Computed values

At the SOGGA level, orthorhombic Mo3Ru3AgAl (Pmm2) shows a formation energy of 0.2 eV per atom.

According to r2SCAN, rhombohedral Al4BN4Sb (R3m) (at 1 GPa) has an average DOS within approximately ±0.2 eV of the Fermi level of 0.104 states/eV per atom.

At the HSEsol level, Ti2WHf3 (P4/mmm) shows a calculated E_g of 0.0 eV.

At the PBEsol level, Ge3ZnS3Se (R3m) shows a formation energy of -0.3 eV per atom.

At the BEEF-vdW level, trigonal Zr3NbAl2C2 (P3m1) (+1% biaxial strain in the (0001) plane) shows a cell volume per atom of 17 A^3/atom.

According to HSE06+D3(BJ), triclinic C17H10N5O8Se4 (P-1) (remark: doubtful: the cell isn't fully relaxed) has a lowest optical phonon frequency at Γ (imaginary shown as negative) of 24.90 cm-1.

According to r2SCAN, monoclinic Ag2Sb2MnSe6 (C2/m) has a magnetic moment per atom of 0.4 μB per atom.

At the TPSS level, hexagonal Hf4C2AsSe (P-6m2) (-2.25% biaxial strain in the (0001) plane, other dimensions held) shows an average DOS within approximately ±0.2 eV of the Fermi level of 0.292 states/eV per atom.

In the lab, unstrained MoTe2 (P63/mmc) shows a smallest direct gap of 1.03 eV (room-temperature photoluminescence). At the HSE06 level, hexagonal molybdenum ditelluride (+2.25% shear strain between [1-100] and [0001]) shows a calculated direct band gap of 1.395 eV.

At the PBEsol level, tetragonal CrMoN2 (P4/mmm) shows a cell volume per atom of 9 A^3/atom.

According to r2SCAN, monoclinic NiSi2P3 (Cm) (Imm2 order) has a cell volume per atom of 17 A^3/atom.

At the PBEsol level, Zn3Hg2S4Se (I-4m2) shows a calculated direct band gap of 0.309 eV.

At the LDA level, monoclinic Sr4Mg4SnPb3 (Pm) (on the lattice of Sr4Mg4Ga3Sn) shows an average DOS within approximately ±0.4 eV of the Fermi level of 0.184 states/eV per atom.

At the PBEsol level, wolframite-type gallium tantalate (+2% biaxial strain in the (001) plane) shows a calculated direct band gap of 3.675 eV.

According to PBEsol, tetragonal LaOs2In2B (P4/mmm) has a cell volume per atom of 18 A^3/atom.

According to TPSS, trigonal IrCu4Ag (P3m1) has an average DOS within approximately ±0.2 eV of the Fermi level of 0.530 states/eV per atom.

At the r2SCAN level, Sr4Ni3PdIn4 (Pm) (+2% biaxial strain in the (010) plane) shows a maximum distance from In to its first-shell neighbors of 2.961 Å and a lattice strain perpendicular to the (010) planes of -2.396 %.

At the EAM (force field) level, tetragonal Mo2Co (I4/mcm) shows a cell volume per atom of 14 A^3/atom.

At the MVS level, tetragonal LaIrFeB2 (I-4m2) (on the lattice of ScIrFeB2) shows an average DOS within approximately ±0.2 eV of the Fermi level of 0.636 states/eV per atom.

At the PBEsol+D3(BJ) level, InAlPBi (P3m1) shows a cell volume per atom of 27 A^3/atom.

As measured, Cr2AlC (P63/mmc) has a bulk modulus of 166 GPa (anvil cell compression). According to PBEsol, rhombohedral Cr2AlC (chromium aluminum carbide) (R3m) has a bulk modulus of 201 GPa.

At the PBEsol level, Mg3Pt2Cd2 (R-3m) shows a formation energy of -0.5 eV per atom.

According to HSE06, Ca4FeNi2C5 (C2/m) (+3% biaxial strain in the (001) plane) (remark: not the ground state) has an average DOS within approximately ±0.4 eV of the Fermi level of 0.148 states/eV per atom, a spin polarisation in the vicinity of the Fermi level of -2.06 % and a max. atomic spin moment m_s of 2.854 Bohr magnetons.

At the HISS level, Mn4Fe5Si3 (Imm2) shows a cell volume per atom of 14 A^3/atom.

According to HSE06, Mn5Pt (P-62m) (on the lattice of Mn5Ni) has an average DOS within approximately ±0.2 eV of the Fermi level of 0.807 states/eV per atom.

At the TM level, cubic NbNi7 (Fm-3m) shows a cell volume per atom of 11 A^3/atom.

At the PBEsol level, orthorhombic Hf2ZrTi3Ge2Si (Amm2) shows a reflectance R at λ = 589 nm of 46.79 %, a refractive index n (λ = 589 nm) of 2.601, an imaginary part of the refractive index at 589 nm of 2.566, a refractive index n (λ = 193 nm) of 2.261 and an imaginary part of the refractive index at 193 nm of 2.131.

According to PBEsol, SnSc2Se2Te2 (C2) (C2 order) has a formation energy of -1.0 eV per atom.

At the HSE06 level, tetragonal Zn4Cu3 (I4/mmm) (+3% uniaxial strain along [110]) shows an average DOS within approximately ±0.2 eV of the Fermi level of 0.195 states/eV per atom.

According to HSE06, triclinic ZnTl3AsSe4 (P1) (+1% biaxial strain in the (001) plane) has a calculated E_g of 0.8 eV.

According to PBEsol, rhombohedral Pr2PdZnO6 (R-3) has a volumetric mass density of 7.673 g cm⁻³, a ⟨d_NN⟩ of 2.069 Å, a unit cell dimension a of 5.634 Å, a c-axis length of 12.98 Å and a mean distance between the praseodymium site and the 3 closest atoms of 2.256 Å.

At the PBEsol level, monoclinic Sr2ZrPbO6 (P21/c) (remark: doubtful) shows an orientationally averaged effective hole mass (harmonic average) of 1.203 m_0.